Computed values

intermetallic TaCuRhCo (#47), at 7.5 GPa; PET-OMat-S (machine-learned potential); V/N: 13.0 Å³/atom
Cs2Au2Br5Cl (Fmm2); DFT (PBE); calculated lowest direct bandgap: 0.817 eV
In₄Ga₂P₃As₃ (#8); r2SCAN meta-GGA; a-axis lattice constant: 13.74 Å; lattice parameter b: 4.131 Å; lattice constant c: 11.74 Å; density: 5.054 g/cm^3; average nearest-neighbor distance ⟨d_NN⟩: 2.461 Å; conventional-cell β: 115.3 degrees
Al3AsSb2 (P3m1), +1.5% biaxial strain in the (11-20) plane; GW (G₀W₀@PBE); calculated band gap: 0.91 eV
InB2N3 (P3m1), -3.6% uniaxial strain along [0001], other dimensions held; HSEsol; calculated band gap: 1.38 eV
intermetallic InGaBi₂ (#156); PET-OMAD-S (machine-learned potential) (remark: without LO-TO splitting); highest optical phonon frequency at Γ: 165 1/cm
ZrSiC₂ (#160); vdW-DF-cx; V/N: 13.4 Å³/atom
GaN (gallium mononitride) (#194); DFT (PBEsol); relative energy vs. the wurtzite polymorph: 481.6 meV atom⁻¹
intermetallic Ru₂Rh (#15), -2.4% uniaxial strain along [001]; DFT-LDA; calculated band gap: 0.00 eV
rutile tin(IV) oxide; DFT-LDA; V/N: 11.7 Å³/atom; vs measured: volume 11.92 Å³/atom (diffraction)
SrAl₂HfO₆ (strontium aluminum hafnium oxide) (#155); DFT (PBE); V/N: 10.5 Å³/atom
Nb₃TiS₈ (niobium titanium sulfide) (#12); rSCAN (remark: doubtful: it includes the strain energy of another functional's geometry); formation energy per atom: -1.15 eV atom⁻¹
CsKSnCl₆ (cesium potassium tin chloride) (#216); DFT (PBE) (remark: doubtful); hole effective mass (harmonic mean over directions): 1.933 m_0
TlGaSSe, freestanding sheet; r2SCAN meta-GGA (remark: doubtful); electron affinity: 3.97 eV
intermetallic GaAl₂ (#139), at 2.5 GPa; PET-OMAD-S (machine-learned potential) (remark: without LO-TO splitting); highest optical phonon frequency at Γ: 299 1/cm
GaSBr, freestanding sheet; r2SCAN meta-GGA; lowest zone-center optical phonon frequency (negative if imaginary): 51.84 1/cm
CsCl-type LaZn (Pm-3m); MS2; DOS near E_F (about ±0.2 eV): 1.035 states/eV per atom; average electron speed at the Fermi level: 4.115 10⁵ m/s
intermetallic KYAg₁₀ (#191), -0.8% uniaxial strain along [1-100]; DFT (PBEsol); a-axis lattice constant: 5.500 Å; lattice constant c: 9.179 Å; density: 8.284 g/cm^3; average nearest-neighbor distance ⟨d_NN⟩: 2.832 Å; distance from potassium to the closest atom in its first coordination shell: 3.169 Å; longest center-to-vertex distance in the K coordination polyhedron: 3.615 Å
Cu₂Nb₂O₇ (copper niobium oxide) (#5); DFT (PBE); mean distance between the niobium site and the 4 closest atoms: 1.862 Å
HfTi₅N₆ (hafnium titanium nitride) (#12), +1.6% biaxial strain in the (010) plane; DFT-LDA; longest center-to-vertex distance in the Hf coordination polyhedron: 2.189 Å; out-of-plane strain normal to (010): -0.954 %
HfZrP₂Br₂, freestanding sheet; DFT (PBEsol) (remark: doubtful); valence band maximum below the vacuum level: 6.63 eV
intermetallic Cd₂Na (#194), at 6 GPa; PET-OMat-S (machine-learned potential); V/N: 20.9 Å³/atom
AlGa₇PAs₇ (#8); PBE+D4; hole effective mass (harmonic mean over directions): 0.119 m_0
Pt₇Si₄ (platinum silicide) (#44), +1% biaxial strain in the (100) plane, other dimensions held; WC; DOS near E_F (about ±0.4 eV): 0.331 states/eV per atom
trigonal elemental selenium (#154), -2.25% uniaxial strain along [11-20]; PBEsol+D3(BJ) (remark: doubtful: it relaxed to a cell whose proportions differ from the given one's by over 8%); V/N: 22.0 Å³/atom; vs measured: unstrained Se (P3221): volume 27.10 Å³/atom (diffraction)
SnGeO4 (Cmmm); DFT (PBE); V/N: 11.3 Å³/atom
Ba₂FeTaO₆ (barium iron tantalate) (#123); DFT (PBE) (remark: not the ground state); a-axis lattice constant: 4.026 Å; lattice constant c: 8.488 Å; density: 7.331 g/cm^3; average nearest-neighbor distance ⟨d_NN⟩: 2.158 Å
rock-salt titanium(IV) carbide (#225); optB88-vdW; Hill-averaged Poisson ratio: 0.212; polycrystalline longitudinal sound velocity: 10.09 km s⁻¹; speed of sound (shear waves, polycrystal): 6.103 km s⁻¹; θ_D from elastic constants: 925.9 K; vs measured: Poisson's ratio 0.19 (bulk value), longitudinal speed of sound 10.03 km/s (298 K), transverse speed of sound 6.1 km/s (ceramic, 96% dense, pulse-echo ultrasonic), Debye temperature 935 K (single crystal, 295 K, from elastic constants, ultrasonic coherent pulse/cw velocities along [110])
Sn₃GeO₈ (#65), +1% uniaxial strain along [010]; DFT (PBEsol); a-axis lattice constant: 6.622 Å; lattice parameter b: 6.706 Å; lattice constant c: 6.256 Å; density: 6.656 g/cm^3; average nearest-neighbor distance ⟨d_NN⟩: 1.976 Å; distance from tin to the closest atom in its first coordination shell: 2.037 Å
tetragonal potassium chlorostannate; SCAN; calculated lowest direct bandgap: 3.172 eV
intermetallic ErFeSn₄ (#51); DFT (PBE); a-axis lattice constant: 9.586 Å; lattice parameter b: 4.185 Å; lattice constant c: 7.176 Å
InCuO (indium copper oxide) (#13), +4.5% uniaxial strain along [100]; DFT (PBEsol) (remark: doubtful); strain averaged over the two transverse directions: -2.080 %